First-principles data

formula & space group & case & theory & result & expt. \\
\hline
MgAgSb & P4/mmm & - & r2SCAN & formation energy -0.20 eV/atom & - \\
Fe$_{3}$RhO$_{6}$ & R3 & - & r2SCAN & computed energy gap 0.69 eV & - \\
K2CoS3 & C2/m & - & r2SCAN & computed energy gap 0.25 eV & - \\
Mn$_{6}$Ge$_{11}$O$_{28}$ & P$\bar{1}$ & - & r2SCAN+U & ρ$_{calc}$ 5.37 g cm⁻³; formation energy ΔE$_{cp}$ relative to the most competing phases 25 meV/atom & - \\
TiWO$_{4}$ & C2/m & - & r2SCAN, from the elastic constants & compressional wave speed in the polycrystal 7.11 km s⁻¹; polycrystalline transverse sound velocity 3.79 km s⁻¹; Debye characteristic temperature from elastic data 563 K & - \\
CsPt2O3 & R-3m & - & DD-r2SCANH with spin-orbit coupling & lowest direct band-to-band transition energy minus band gap in DD-r2SCANH 0.55 eV & - \\
Sr$_{4}$MnO$_{5}$ & Pmmm & double counting: following, kelvin: 600 & PBEsol+DMFT at 600 K, paramagnetic & computed paramagnetic-phase band gap from dynamical mean-field theory 0.0 eV; largest persistent on-site moment along one axis in the paramagnetic DMFT solution 4.1 μ_B; maximum DMFT instantaneous local moment √⟨m_z²⟩ 4.18 μ_B & - \\
I$_{6}$Pb$_{2}$Pd & P2$_{1}$/c & - & r2SCAN+rVV10 & V/N 36.1 Å³ per atom & - \\
Cs$_{2}$MnF$_{4}$ & Pnma & - & r2SCAN+U & V/N 22.5 Å³ per atom & - \\
cubic CaSiO$_{3}$ perovskite & Pm$\bar{3}$m & - & r2SCAN & V/N 9.1 Å³ per atom & CaSiO3 (P-1): volume 13.36 Å³/atom (diffraction) \\
NaVWO$_{6}$ & P3 & - & r2SCAN & V/N 12.5 Å³ per atom & - \\
BaLu$_{2}$S$_{4}$ & Pnma & - & HSE06 & net spin moment 0.00 μ_B/atom & - \\
CuPO$_{4}$ & C2/c & - & vdW-DF3-opt2 & formation energy -1.53 eV/atom & - \\
TiSn2S4 & Pbam & - & r2SCAN+rVV10 & computed energy gap 0.29 eV & - \\
Fe$_{2}$OCl$_{4}$ & Cmc2$_{1}$ & - & r2SCAN+U+rVV10 & formation energy -1.06 eV/atom & - \\
Ta$_{6}$Cu$_{5}$Al$_{5}$Si$_{2}$ & C2/m & - & PBE & net spin moment 0.00 μ_B/atom & - \\
CaAl$_{2}$O$_{4}$ & R3m & - & r2SCAN & net spin moment 0.00 μ_B/atom & - \\
BaCu$_{2}$S$_{2}$ & P$\bar{3}$m1 & - & r2SCAN & ρ$_{calc}$ 5.44 g cm⁻³; cohesive energy of the solid 4.18 eV/atom & - \\
Ca$_{2}$PtSi & Cmcm & - & PBE & V/N 22.2 Å³ per atom & - \\
CsMgAs & P6$_{3}$/mmc & - & HSE06 & computed E$_{g}$ (direct) 1.34 eV & - \\
Nb$_{7}$Ni$_{6}$ & R$\bar{3}$m & - & PBE & net spin moment 0.00 μ_B/atom & - \\
ordered Ta$_{0.8}$Nb$_{0.2}$B & Cmcm & - & PBE & V/N 11.4 Å³ per atom & - \\
AgLa$_{2}$MnO$_{6}$ & P2$_{1}$/c & - & PBE & net spin moment 0.20 μ_B/atom & - \\
O3-NaTiO$_{2}$ & - & - & r2SCAN+rVV10 & formation energy -2.75 eV/atom & - \\